Task: estimate the r2SCAN, from the Fermi surface result for tetragonal hafnium titanium antimonide (Hf2TiSb) in I4/mcm.
Answer: mean plasma frequency 2.72 eV

Q: What does PBEsol, of the electrons alone, at long wavelengths give for rhombohedral Ca2MgWO6 (calcium magnesium tungstate) in R3?
A: The real part of the refractive index is 2.101 and the optical birefringence is 0.017.

Q: What does DFT (LDA) give for monoclinic Sr2BH4I3 in Pm?
A: The E_f is -1.0 eV atom⁻¹.

Q: What does r2SCAN, from the optical spectrum give for tetragonal Cs2Hg3PbBi4 intermetallic in P-4m2?
A: The ħω_p (Drude) is 2.44 eV.

Task: estimate the r2SCAN+rVV10 result for half-Heusler MgNaP in F-43m.
Answer: total magnetic moment per atom 0.0 μB/atom

Task: estimate the phonons alone in r2SCAN, at 300 K result for δ-YH2 in Fm-3m.
Answer: 300 K mean free path of conduction electrons 9.5 nm

Task: estimate the a learned potential, at 300 K with vibrations, on a structure that the potential relaxed and DFT didn't result for orthorhombic barium silver copper sulfide (BaAg2Cu2S3) in Cmcm.
Answer: V(300 K) from an ML potential including phonons 19.88 Å^3/atom

Q: What does DFT-r2SCAN give for KScTe2 in R-3m?
A: The electronic contribution to the dielectric constant from r2SCAN is 7.02.

Q: What does r2SCAN, of the electrons alone, at long wavelengths give for La4Hf3O12 in R-3?
A: The real part of the refractive index is 2.159 and the optical birefringence is 0.103.

Q: What does DFT-r2SCAN give for orthorhombic NbPS in Immm?
A: The E_f is -1.0 eV atom⁻¹.

Q: What does DFT-r2SCAN give for cubic TaNb3 intermetallic in Fm-3m?
A: The E_f is 0.0 eV atom⁻¹.

Task: estimate the r2SCAN+rVV10 result for orthorhombic RbBrCl2 in Pnma.
Answer: D_calc 3.26 g/cc and E_coh per atom 2.53 eV atom⁻¹

Q: What does DFT-r2SCAN give for SrAl2O4 in P63?
A: The computed smallest direct gap is 4.80 eV.
Measurements on SrAl2O4 (P21) find a band gap of 6.5 eV.

Q: What does optB86b-vdW give for monoclinic ZrICl4 in C2?
A: The D_calc is 3.04 g/cc.

Task: estimate the DFT-PBEsol result for rhombohedral Li2Mg2In intermetallic in R3m.
Answer: shear modulus G 18 GPa and Young's modulus 46 GPa

Q: What does DFT-r2SCAN give for rhombohedral Na2AgSn intermetallic in R3m?
A: The total magnetic moment per atom is 0.0 μB/atom.

Q: What does Boltzmann equation in PET-OMat, on a structure that the potential relaxed and DFT didn't give for Li2Ba2CeO5 in C2/m (temperature: 300)?
A: The average κL at room temperature (MLIP, BTE) is 2.93 W/m-K, the largest eigenvalue of the κl tensor at room temperature (MLIP + BTE) is 4.10 W/m-K, the lowest directional lattice thermal conductivity at room temperature from the Boltzmann transport equation with a machine-learning interatomic potential is 2.10 W/m-K, the lattice thermal conductivity anisotropy ratio κ_max/κ_min at room temperature (BTE, machine-learned potential) is 1.96, the isotropic average of κl at room temperature in the absence of isotopic disorder (MLFF-based Boltzmann transport calculation) is 2.95 W/m-K and the mean relative phonon linewidth at room temperature (BTE, machine-learning potential) is 4.1 %.

Task: estimate the r2SCAN+rVV10 result for rhombohedral lead mercury telluride (Pb4HgTe5) in R-3m.
Answer: E_f -0.4 eV atom⁻¹

Task: estimate the derived from perturbation theory for the dielectric response (r2SCAN) result for IrICl2 in C2/m.
Answer: nγ − nβ 0.133

Task: estimate the r2SCAN+rVV10 result for rhombohedral Cs5AuBi2 intermetallic in R-3m.
Answer: total magnetic moment per atom 0.0 μB/atom

Q: What does DFT-r2SCAN give for monoclinic Cs2ThO3 (cesium thorate) in C2/m?
A: The average sound velocity vm is 1.96 km s⁻¹, the fastest elastic wave speed in any crystal direction is 4.32 km s⁻¹, the minimum sound velocity over all directions is 1.10 km s⁻¹, the longitudinal acoustic impedance of the polycrystalline aggregate is 24.8 MRayl and the Cahill minimum thermal conductivity κ_min at room temperature is 0.49 W/m-K.

Q: What does Boltzmann equation in r2SCAN give for rhombohedral BeTiO3 (beryllium titanate) in R3c (temperature: 600)?
A: The Tr(κL)/3 (r2SCAN, T = 600 K) is 4 W/m-K.

Task: estimate the HSE06 with spin-orbit coupling result for tetragonal barium lead tungsten oxide (BaPbW2O8) in I-4.
Answer: difference between the direct and fundamental band gaps (HSE06+SOC) 0.32 eV and HSE06 band gap reduction due to spin-orbit coupling 0.43 eV

Q: What does r2SCAN+rVV10 give for monoclinic In6Tl6Se11S in C2/m?
A: The D_calc is 7.40 g/cc and the E_coh per atom is 3.24 eV atom⁻¹.